First-principles data

crystal & space group & system & method & theoretical Eg [eV] & lab value \\
\hline
Na1 Pt2 Se3 & R-3m & - & GW (G₀W₀@HSE06) & 1.75 & - \\
ZnGeTe2 & P3m1 & - & r2SCAN+rVV10 & 1.23 & - \\
Hf1 Nb2 & P-6m2 & - & HSE06 & 0.00 & - \\
MgZn3O4 & I-42m & +1% uniaxial strain along [100] & GW (G₀W₀@HSE06) & 3.79 & Mg0.25Zn0.75O (alloy, wurtzite, P63mc): band gap 3.8 eV (film, 300 K, optical absorption) \\
C4 V3 Zr1 & Pm-3m & - & PBEsol+DMFT & 0.00 & - \\
Au4 Pd1 Sr1 & F-43m & - & LDA & 0.00 & - \\
Au1 H5 K2 & I4mm & - & TASK & 2.76 & - \\
NbSiC & P4/nmm & - & HISS & 0.00 & - \\
K2ScInO4 & P2/m & on the lattice of K2TlInO4 & evGW0@r2SCAN & 4.47 & - \\
Ba1 Cs1 Rb1 S4 Th1 & P2/m & on the lattice of CsRbThPbS4 & PBEsol & 2.01 & - \\
Ag1 Ga1 Ge1 S3 Se1 & P1 & - & HSE06 & 2.80 & - \\
ZnGeN2 & R3m & - & HSE06 & 0.55 & ZnGeN2 (Pna21): band gap 3.4 eV (photoluminescence) \\
Al4 Ga1 N2 P3 & I-4m2 & - & HISS+SOC & 0.96 & - \\
tetragonal perovskite PbTiO3 & - & -1% biaxial strain in the (110) plane & TPSSh & 2.56 & - \\
TiZr5C3 & R3 & - & r2SCAN+SOC & 0.00 & - \\
As3 Mg2 P1 Pb1 Si1 & P1 & - & LDA & 0.62 & - \\
Cd2 O4 Si1 & P-3m1 & on the lattice of Zn2SiO4 & DD-r2SCANH & 5.48 & - \\
ordered Ga0.25Al0.75N & R3m & at 4 GPa & GW (G₀W₀@HSE06) & 4.52 & Ga0.25Al0.75N (alloy, wurtzite, P63mc): band gap 5.25 eV (film, 300 K, deep-UV photoluminescence) \\
La4Sc & R-3m & at 2 GPa & WC & 0.00 & - \\
Ag1 Br6 Ca2 Li1 & R3 & +3% uniaxial strain along [1-100] & sX-LDA & 4.36 & - \\
AgScMnCl6 & P312 & on the lattice of KScMnCl6 & r2SCAN & 2.67 & - \\
Mn2 N1 & P63/mmc & at 2 GPa & WC & 0.00 & - \\
Ca3Sc2O6 & I4/mmm & - & HSE06 & 4.41 & - \\
In2GaAl2P5 & I-4m2 & +0.75% shear strain between [110] and [001] & PBEsol & 1.40 & - \\